BN (F-43m): calculated and measured properties

Longitudinal speed of sound
- measured: 16000 m/s, or 16 km/s (zinc blende, orientational average, inelastic X-ray scattering)
- measured: 16365 m/s, or 16.365 km/s (cubic, polycrystal, sintered single-phase compact)
- measured: 16420 m/s, or 16.42 km/s (zincblende, orientational average, from measured elastic moduli)
- calculated, PBEsol+D3(BJ): 16.1 km/s
- calculated, PBE+D3: 16.06 km/s
- calculated, LAK: 16.42 km/s
- calculated, PET-OMAD-S (machine-learned potential): 15.2 km/s
- calculated, PET-MAD-S 1.6 (machine-learned potential): 15.59 km/s
- calculated, r2SCAN+rVV10: 16.32 km/s
- calculated, DFT-LDA: 16.15 km/s
- calculated, SevenNet-0 (machine-learned potential): 14.1 km/s
- calculated, r2SCAN meta-GGA: 16.29 km/s
- calculated, DFT (PBEsol): 16.06 km/s
- calculated, rev-vdW-DF2: 15.97 km/s
- calculated, DFT (PBE): 15.94 km/s
- calculated, MACE-MPA-0 (machine-learned potential): 14.88 km/s
- calculated, PET-OMat-S+D3(BJ) (machine-learned potential): 15.67 km/s

Lattice thermal conductivity at 300 K
- measured: 760 W/(m K) (thermal conductivity, 300 K)
- calculated, PET-MAD-S 1.6 (machine-learned potential): 839.2 W/(m K)
- calculated, PET-OMat-S (machine-learned potential): 747.7 W/(m K)
- calculated, PET-OMAD-S (machine-learned potential): 814.5 W/(m K)
- calculated, PET-OMat-S+D3(BJ) (machine-learned potential): 802.9 W/(m K)
- calculated, rVV10: 712.3 W/(m K)
- calculated, Boltzmann equation in the hybrid HSE06: 971 W/(m K)
- calculated, Boltzmann equation in r2SCAN: 849.9 W/(m K)
- calculated, Boltzmann equation in PET-MAD, on a structure that the potential relaxed and DFT didn't, by the Boltzmann equation in a learned potential: 845.3 W/(m K)
- calculated, rev-vdW-DF2: 818.5 W/(m K)
- calculated, r2SCAN meta-GGA: 836 W/(m K)
- calculated, Boltzmann equation in r2SCAN+rVV10: 867.9 W/(m K)
- calculated, DFT (PBEsol): 887.7 W/(m K)
- calculated, r2SCAN+rVV10: 833.4 W/(m K)

Thermal expansion at 300 K
- measured: 1.15 10⁻⁶/K (cubic, 298 K)
- measured: 4.8 10⁻⁶/K (zincblende, 294 to 773 K)
- calculated, DFT-LDA: 1.523 10⁻⁶/K
- calculated, PET-OMAD-S (machine-learned potential): 1.795 10⁻⁶/K
- calculated, r2SCAN, quasi-harmonic to first order: 1.8 10⁻⁶/K
- calculated, DFT (PBEsol): 1.626 10⁻⁶/K
- calculated, DFT (PBE): 1.794 10⁻⁶/K
- calculated, r2SCAN meta-GGA: 1.8 10⁻⁶/K